C20H8F12N2O8Ru2 in P-1 / r²SCAN+rVV10 shifted to the HSE06 gap / theoretical onset–gap separation (E_onset − E_gap): 0.61 eV / optical absorption edge at 10 μm⁻¹ (direct transitions only): 2.37 eV / absorption coefficient at 589 nm from direct transitions: 0.085 per μm / η_max of an ideal 0.5 μm thick solar cell (direct transitions only): 8.8 %
Co1 Mg6 Sn2 in P-62m / r²SCAN / resistivity–mean free path product along the worst axis: 22.8 ×10⁻¹⁶ Ω m²
Mg1 S2 Zn1 in Cm / r²SCAN / effective mass of electrons: 0.25 m_e
F6 Rb3 Y1 in I4/mmm / r²SCAN / mean atomic volume: 23.5 A^3/atom [measured: volume = 20.16 Å³/atom (diffraction)]
RuPdGa2 in P4/mmm / r²SCAN (remark: metallic, and in good metals electrons carry most of the heat) / bulk modulus divided by modulus of rigidity: 2.67 / longitudinal speed of sound: 5.30 km s⁻¹ / speed of sound (transverse waves): 2.65 km s⁻¹ / mean acoustic wave velocity: 2.98 km s⁻¹ / T_Debye: 369 K / lower limit of lattice thermal conductivity: 1.0 W/(m K)
BaYCuTeSe2 in Cmcm / r²SCAN+rVV10 (remark: elastically unstable) / elastic stiffness constant C44: -17.9 GPa / elastic stiffness constant C55: 26.9 GPa / elastic stiffness constant C66: 37.4 GPa
K3Nd3US8 in R-3m / HSE06 (remark: 4f levels left out) / theoretical E_gap: 2.59 eV
Li2 Rb2 S4 Th1 in C2/m / r²SCAN+rVV10 / mean Bader atomic volume of rubidium: 28.2 Å^3 / mean Bader atomic volume of lithium: 3.5 Å^3 / mean Bader atomic volume of thorium: 20.8 Å^3 / mean Bader atomic volume of sulfur: 35.5 Å^3
GeSbP in Pm / r²SCAN+rVV10 / hole effective mass at 10° from the c axis: 0.19 m_e / hole effective mass along the b axis: 0.84 m_e / mh at 10° to the (100) plane normal: 1.1 m_e
Y5PTe5 in C2/m / r²SCAN+rVV10 / ε1 at 633 nm: 6.1 / absorptive part ε2 of the complex permittivity for 633 nm light: 3.1
Ba1 Cu1 Se4 Sn2 in Cmcm / r²SCAN+rVV10 / resistivity–mean free path product along the worst axis: 60.0 ×10⁻¹⁶ Ω m²
Ga6 Mg1 Zn1 in P4/mmm / r²SCAN / hyperbolic spectral bandwidth Δ(ħω): 0.00 eV / average imaginary part of the interband relative permittivity (800–2500 nm): 69